Within rev-vdW-DF2, CaSr2Br6 (C2/m) is found to have a volume per atom of 33.8 Å³/atom.

ReWS2Se2 (Pm) was studied in rev-vdW-DF2, where its volume per atom equals 19.3 Å³/atom.

Within WC, CoPTe (P213) is found to have a volume per atom of 16.1 Å³/atom.

Cs2Na2HfSe4 (C222) was studied in r2SCAN meta-GGA, where its volume per atom equals 37.4 Å³/atom.

Within DFT (PBEsol), In2Os (Fddd) is found to have a volume per atom of 17.9 Å³/atom.

Within r2SCAN meta-GGA, Ti4ZnSiC2 (P-6m2) is found to have a volume per atom of 13.3 Å³/atom.

Within DFT-LDA, CuRbC2 (P4_2/mmc) is found to have a volume per atom of 22.8 Å³/atom. In the lab, CuRbC2 (P42/mmc) shows a volume of 25.13 Å³/atom (diffraction).

Within SevenNet-0 (machine-learned potential), V4AgAuS8 (Cm) (at 3 GPa) is found to have a volume per atom of 18.5 Å³/atom.

Within MACE-MPA-0 (machine-learned potential), Mo3V4 (R-3m) is found to have a volume per atom of 14.4 Å³/atom.

Within PET-OMat-S (machine-learned potential), RhCoTiSi (Cmmm) (biaxially strained by +2% in the (001) plane) is found to have a volume per atom of 13.2 Å³/atom.

Within r2SCAN meta-GGA, PdPt4 (C2/m) (at 12 GPa) is found to have a volume per atom of 14.6 Å³/atom.

Within LAK, ZrHf2GeO8 (P-42m) is found to have a volume per atom of 10.9 Å³/atom.

Within HSE06 hybrid DFT, AlIn3As2Sb2 (P-4m2) is found to have a volume per atom of 29.9 Å³/atom.

Within DFT (PBEsol), Ga3Au4La (P4/mmm) is found to have a volume per atom of 19.6 Å³/atom.

CuPtNi2Al2 (Amm2) was studied in MACE-MPA-0 (machine-learned potential), where its volume per atom equals 12.8 Å³/atom.

HgAlInSe2Te2 (C2) was studied in HSE06 hybrid DFT, where its volume per atom equals 31.1 Å³/atom.

romarchite (tin monoxide) (uniaxially strained by +2.4% along [110]) was studied in rVV10, where its volume per atom equals 18.9 Å³/atom. Measurements on unstrained SnO (P4/nmm) find a volume of 17.48 Å³/atom (diffraction).

La3Se2S (Immm) was studied in r2SCAN meta-GGA, where its volume per atom equals 27.4 Å³/atom.

VZrS4 (P-3m1) was studied in rVV10, where its volume per atom equals 20.5 Å³/atom.

C4MnNSe5 (C2/c) was studied in r2SCAN+D3(BJ), where its volume per atom equals 24.8 Å³/atom.

Zn2HgMgSe2S2 (Cm) was studied in r2SCAN meta-GGA, where its volume per atom equals 23.5 Å³/atom.

Within HISS, YPdAu4 (F-43m) is found to have a volume per atom of 19.1 Å³/atom.

Within DFT (PBEsol), lacunar spinel GaTi4S8 is found to have a volume per atom of 18.3 Å³/atom.

Mg2SeS (Pmc2_1) was studied in DFT (PBEsol), where its volume per atom equals 24.3 Å³/atom.